With DFT (PBE), we obtain for ScTaB$_2$ [Pmn2$_1$, #31] (remark: doubtful: it includes the strain energy of another functional's geometry) a formation energy from the elements of -0.6 eV atom⁻¹.
With PBE+D3(BJ), we obtain for Zn2PBr [P3m1] a formation energy from the elements of -0.4 eV atom⁻¹.
Calculations on ordered NiGe$_{0.5}$Si$_{0.5}$ [Pmn2$_1$, #31] with DFT (PBE) yield a formation energy from the elements of -0.4 eV atom⁻¹.
With MACE-MPA-0 (machine-learned potential), we obtain for Pb$_2$SnCd$_2$S$_5$ [R3m, #160] a formation energy from the elements of -0.5 eV atom⁻¹.
With vdW-DF-cx, we obtain for Si$_6$GeCSn$_4$ [C2, #5] (remark: doubtful: it includes the strain energy of another functional's geometry) a formation energy from the elements of 0.3 eV atom⁻¹.
With vdW-DF-cx, we obtain for ordered TiSe$_{0.5}$S$_{0.5}$ [P$\bar{6}$m2, #187] (remark: doubtful: it includes the strain energy of another functional's geometry) a formation energy from the elements of -1.4 eV atom⁻¹.
With AM05, we obtain for WHfO$_4$ [P$\bar{4}$2$_1$m, #113] (remark: doubtful: it includes the strain energy of another functional's geometry) a formation energy from the elements of -2.6 eV atom⁻¹.
Calculations on TiAl [P4/nmm] with vdW-DF-cx (remark: doubtful: it includes the strain energy of another functional's geometry) yield a formation energy from the elements of -0.2 eV atom⁻¹. In the lab, TiAl (P4/mmm) shows a formation enthalpy of -70.2 kJ/mol.
Calculations on HfVS4 [P2/m] with PBE+D3(BJ) yield a formation energy from the elements of -1.3 eV atom⁻¹.
Calculations on Ge3Sb2Se2STe3 [Cm] with DFT (PBEsol) yield a formation energy from the elements of -0.1 eV atom⁻¹.
Calculations on Al5GaAs4Sb2 [Cm] with WC (remark: doubtful: it includes the strain energy of another functional's geometry) yield a formation energy from the elements of -0.3 eV atom⁻¹.
With MACE-MPA-0 (machine-learned potential), we obtain for Al2NP [Pmc21] a formation energy from the elements of -0.9 eV atom⁻¹.